DFT results

Compound	Space group	System	Theory	Remark	Result	experiment
trigonal ordered Ga0.5Al0.5Sb	P3m1, trigonal	-3% biaxial strain in the (11-20) plane	PET-OMat-S (machine-learned potential)	-	total energy per atom referenced to zero strain 16.42 meV atom⁻¹; mean biaxial stress (tension positive) -2.840 GPa	-
Zn6O4SeS	P-3m1	-	WC	-	electronic density of states near the Fermi level (within about 0.4 eV) 0.098 states/eV per atom	-
InAlP2	F-43m	-	GGA-PBEsol	-	hole effective mass (harmonic mean over directions) 0.265 mₑ	-
hexagonal Cu9Ni	P-6m2, hexagonal	-	MACE-MPA-0 (machine-learned potential)	-	volume per atom 12 Å^3/atom	-
Ti	Im-3m	-	GGA-PBEsol	-	volume per atom 17 Å^3/atom	volume 17.68 Å³/atom (298 K, diffraction)
8H-carborundum	P63mc, hexagonal	+0.75% uniaxial strain along [11-20]	GGA-PBE	-	volume per atom 11 Å^3/atom	unstrained SiC (8-layer polytype, P63mc): volume 10.34 Å³/atom (diffraction)
CaYb	Pmmn	-2.25% uniaxial strain along [100]	PET-OMat-S (machine-learned potential)	doubtful: it relaxed to a cell whose proportions differ from the given one's by over 8%	volume per atom 35 Å^3/atom	-
1T-chromium diselenide	-	+3% uniaxial strain along [11-20]	r2SCAN+rVV10	-	net magnetic moment μ 0.8 μB per atom	-
tetragonal Sn2CuAgNi4	P4/mmm, tetragonal	-	GGA-PBE	-	lowest zone-centre optic mode frequency (negative when imaginary) 66.71 cm-1	-
PbSe	-	sheet, +2.4% biaxial strain in its plane	HSE06@PBE	-	EA 3.2 eV	-
monoclinic Bi2AuAgK4	C2/m, monoclinic	-	LAK	-	calculated energy band gap 1.1 eV	-
LaGaSe3	Pm-3m	-	GGA-PBE	-	E_form -0.9 eV per atom	-
Mg4Cd4S5Se3	R3m	on the lattice of Mg4Zn4S5Se3	GGA-PBEsol	-	average nearest-neighbor distance 2.402 Å; average Cd-site bond length (4 nearest neighbors) 2.456 Å	-
Na3SrYSe4	P-43m	on the lattice of Na3CaYSe4	r²SCAN	-	hole effective mass (harmonic mean over directions) 1.216 mₑ	-
rhombohedral ordered Si0.5Ge0.25Sn0.25	R3m, rhombohedral	-	r²SCAN	doubtful: it includes the strain energy of another functional's geometry	E_form 0.1 eV per atom	-
MoCoGe	P-62m	-	PET-OMat-S (machine-learned potential)	-	bulk elastic modulus 204 GPa	-
MnS	P63/mmc	at 15 GPa	GGA-PBE	-	volume per atom 12 Å^3/atom	MnS (F-43m) at ambient pressure: volume 21.95 Å³/atom (diffraction)
tetragonal AlVO4 (aluminum orthovanadate)	P-421m, tetragonal	-	GGA-PBEsol	-	calculated direct band gap 1.085 eV	-
rhombohedral InBN2	R3m, rhombohedral	-	GGA-PBE	-	hole effective mass (harmonic mean over directions) 0.347 mₑ	-
HfZrSe4	P-4m2	-	GW (G0W0@PBE)	-	calculated energy band gap 0.8 eV	-
trigonal Fe3SSe2	P-3m1, trigonal	-	SevenNet-l3i5 (machine-learned potential)	-	Hill-averaged shear modulus G_H 18.77 GPa; Hill Young's modulus E_H 52.30 GPa; energy difference ΔE with respect to the P-6m2 ordered configuration 2.774 meV atom⁻¹	-
B20 manganese silicide	-	-	WC	-	net magnetic moment μ 0.5 μB per atom	saturation moment per atom 0.2 μB (B20, spontaneous moment per Mn; helimagnetic in zero field)
ThZn4C4	I4/m	-	GGA-PBEsol	doubtful: the cell is unstable against strain in DFT	single-crystal elastic constant C11 164.8 GPa; single-crystal elastic constant C12 128.4 GPa; single-crystal elastic constant C13 117.9 GPa; single-crystal elastic constant C33 240.9 GPa; single-crystal elastic constant C44 9.73 GPa	-
monoclinic AlGa5N6	Cm, monoclinic	+1.5% biaxial strain in the (100) plane	PET-MAD-S 1.6 (machine-learned potential)	-	volume per atom 11 Å^3/atom	-